Computed values

Ge$_2$N$_2$O (No. 36)
functional: HSE
computed energy band gap: 4.38 eV

BaLi2GeSe4 (I-42m)
functional: GGA-PBE
electron effective mass: 0.37 m₀

Ba$_2$PbTi$_3$O$_9$ (No. 156)
functional: GGA-PBE
formation energy from the elements: -2.84 eV per atom

spinel CdIn2O4 (Fd-3m), neutral Cd-on-In antisite, 28-atom cell
functional: PBE+D3
remark: doubtful: a missing or small moment may come from starting with too little spin, or none
total spin moment m$_s$ of the cell: 0.000 Bohr magnetons
highest spin magnetic moment among all atomic sites: 0.000 Bohr magnetons

wurtzite AlSb, (11-20) slab, 6.5 Å film
functional: rSCAN
computed energy band gap: 0.82 eV
experiment: bulk AlSb (F-43m): band gap 1.68 eV (27 K)

PtNiAl$_2$ (No. 31), (100) slab, 8.3 Å film
functional: SCAN
remark: doubtful: it includes the strain energy of another functional's geometry
specific surface energy: 1.97 J/m2

La$_2$PI$_2$ (No. 164), sheet, 1 layer
functional: optB88-vdW
work function φ: 4.55 eV

IrPtO4 (P-3m1), neutral O vacancy (next to 3 Pt), 24-atom cell, from the pure elements
functional: SevenNet-0 (machine-learned potential)
remark: doubtful: it includes the strain energy of another functional's geometry
defect formation enthalpy ΔH$_f$: 2.69 eV

Hf2TiSe6 (C2/m), In substituting for Hf, 16.7% In
functional: PBE+D3(BJ)
DOS within ~0.4 eV of E$_F$: 0.235 states/eV per atom

FeO (No. 131), (101) slab, 9.7 Å film
functional: revPBE
remark: not the ground state
work function φ: 4.39 eV
experiment: FeO (NaCl type, Fm-3m): work function 3.85 eV

face-centered cubic Ru, (111) slab, 10.9 Å film
functional: r²SCAN
DOS within ~0.2 eV of E$_F$: 1.209 states/eV per atom

anatase-type ZrO2 (I41/amd)
functional: HSE06@PBE
computed minimum direct band gap: 6.212 eV
experiment: ZrO2 (monoclinic, P21/c): smallest direct gap 5.3 eV (electron energy loss spectroscopy)

ordered Sb$_2$Se$_{1.5}$Te$_{0.75}$S$_{0.75}$, sheet
functional: GGA-PBE
remark: doubtful
ionisation energy: 4.91 eV

InS (P63/mmc), sheet, 3 layers
functional: HSE
computed energy band gap: 2.07 eV
experiment: bulk InS (orthorhombic, Pnnm): band gap 1.9 eV

HfO2 (Pca21), (100) surface, 7.9 Å film
functional: revPBE
electron affinity χ: 2.72 eV
experiment: HfO2 (phase not stated): electron affinity 2.5 eV

SnSiO4 (C2)
functional: GGA-PBE
mean atomic volume: 18.4 Å3/atom

HfZrCN (No. 156), neutral N vacancy defect (VN), 36-atom cell, from the pure elements
functional: DFT-LDA
defect formation enthalpy ΔH$_f$: 3.08 eV

BN (No. 187), sheet, 2 layers
functional: rev-vdW-DF2
computed minimum direct band gap: 4.561 eV
experiment: BN (hexagonal layered, P63/mmc): smallest direct gap 6.36 eV (film, 300 K, photocurrent excitation spectroscopy)

theophrastite (H$_2$NiO$_2$), sheet, 4 layers
functional: r2SCAN+rVV10
total magnetic moment per atom: 0.40 μ_B/atom

ordered GaSe$_{0.625}$S$_{0.375}$ (No. 156), As atom occupying a S lattice site (AsS) (site 3 of 3), 1 in 9
functional: r2SCAN+D3(BJ)
remark: doubtful
total spin moment m$_s$ of the cell: 0.125 Bohr magnetons
highest spin magnetic moment among all atomic sites: 0.029 Bohr magnetons

Au$_4$Ag (No. 12), (001) slab, 12.3 Å film
functional: GGA-PBEsol
mean nearest-neighbor separation: 2.818 Å
slab thickness d between the centres of the outermost atoms: 10.79 Å
separation of the closest pair of atoms: 2.792 Å

Co$_3$NiSi$_8$ (No. 221), neutral Si vacancy defect (VSi), 24-atom cell, from the pure elements
functional: r²SCAN
defect formation enthalpy ΔH$_f$: 2.53 eV

GeSi5N8 (Pm), S substituting for N (site 3 of 8), 1 in 16
functional: GGA-PBEsol
substitution energy E$_{sub}$: 4.71 eV

PrHg$_2$ (No. 191), (11-20) slab, 5.1 Å film
functional: PET-OMat-S (machine-learned potential)
remark: not the ground state
specific surface energy: 0.67 J/m2

TiCrC2 (R-3m), (10-10) surface, 4.3 Å film
functional: GGA-PBE
remark: doubtful
specific surface energy: 3.24 J/m2

Bi$_3$SbS$_2$TeSe$_3$ (No. 8), sheet, 1 layer
functional: DFT-LDA
computed minimum direct band gap: 1.081 eV

diamond-cubic Ge, (110) slab, 6.0 Å film, hydrogen-capped
functional: GGA-PBE
γ (relative to bulk and molecular H$_2$): 0.347 J/m2

ordered MgTe$_{0.25}$Se$_{0.75}$ (No. 215)
functional: r²SCAN
computed largest energy gap near the Fermi level: 2.692 eV
computed gap between the highest occupied and lowest unoccupied levels: 2.692 eV

Re3Ir (I4/mmm), neutral Ir-on-Re antisite (site 1 of 2), 32-atom cell, Re-rich
functional: MACE-MPA-0 (machine-learned potential)
defect formation enthalpy ΔH$_f$: 0.09 eV

ordered Hf$_{0.5}$Zr$_{0.5}$Se$_{1.5}$Te$_{0.5}$ (No. 6), sheet, 2 layers
functional: GGA-PBE
work function φ: 4.95 eV

antifluorite Mg2Sn (Fm-3m), (110) surface, 9.5 Å film
functional: PBE+D3(BJ)
ionisation energy: 3.63 eV

ordered LiTa$_{0.5}$Nb$_{0.5}$O$_3$ (No. 146)
functional: r²SCAN
remark: doubtful: it includes the strain energy of another functional's geometry
energy relative to the composition-weighted average of LiNbO$_3$ and LiTaO$_3$ in their R-3 forms: 0.212 meV per atom